How well do first-principles methods describe Ca5V3O12F (P-1)?

### Volume
| source | value | notes |
|---|---|---|
| expt. | 13.58 Å³/atom | diffraction |
| r2SCAN meta-GGA | 13.44 Å³/atom | calculated |